DFT results

CaSn3Te4 [Pm-3m] / DFT-PBEsol (remark: doubtful) / Debye temperature derived from elastic moduli 217.1 K
Cu3PS4 [Pmn21], neutral P_{i}, 32-atom cell, chemical potentials of the pure elements / DFT-PBE / defect formation energy 2.08 eV
anti-CdI2-type Ag2F(11-20) surface, 6.1 Å thick film / DFT-PBE / surface energy γ 0.59 J m⁻²
Co4Al3Fe [Im-3m], neutral Co vacancy, 32-atom cell / DFT-PBEsol / near-Fermi-level density of states (DOS, window half-width ≈ 0.4 eV) 0.566 states/eV per atom / spin polarisation of the electronic states near the Fermi level 11.08 % / total spin magnetic moment of the cell 17.04 μ_B / max. atomic spin moment ms 2.651 μ_B
ZrTiO4(010) surface [P21212], 10.3 Å thick film / LAK / theoretical direct band gap 3.333 eV; vs measured: bulk ZrTiO4 (alloy, Pbcn): band gap = 3.65 eV (diffuse reflectance at room temperature)
LaCuO3 [R-3c], (11-20) surface, 8.2 Å film / DFT (LDA) / E_vac − EF 6.44 eV
Ga2TeSe [P-3m1], sheet, 2 layers / PBE0@PBE / theoretical direct band gap 2.398 eV; vs measured: GaTe0.5Se0.5 (alloy, monoclinic, C2/m): band gap = 1.8 eV (nanostructure, photoluminescence)
In2AlGaS6 [R3] / DFT-PBE / hole effective mass (harmonic mean over directions) 0.685 m_e / shear modulus (VRH average) 28.16 GPa / VRH Young's modulus 75.55 GPa / ω_max(Γ) of the simulation cell 343.2 cm-1 / formation energy referenced to the R32 phases of InGaS3 and InAlS3 -0.855 meV atom⁻¹ / Poisson's ratio (Voigt–Reuss–Hill average) 0.341